Calculations on chromium vanadium oxide (CrVO$_{4}$) in #109 with r2SCAN meta-GGA yield a V/N of 10 Å³ per atom. Experiment gives CrVO4 (Cmcm) a volume of 11.38 Å³/atom (diffraction).
With r²SCAN+rVV10, we obtain for Sn$_{3}$(PO$_{4}$)Br$_{3}$ in #146 a total magnetic moment per atom of 0.0 μB/atom.
With r2SCAN meta-GGA, we obtain for NaLuMnSc$_{2}$F$_{12}$ in #1 (remark: the magnetic order is undecided) a total magnetic moment per atom of 0.3 μB/atom.
With r2SCAN meta-GGA, we obtain for Rh$_{2}$IrPt intermetallic in #187 a V/N of 14 Å³ per atom.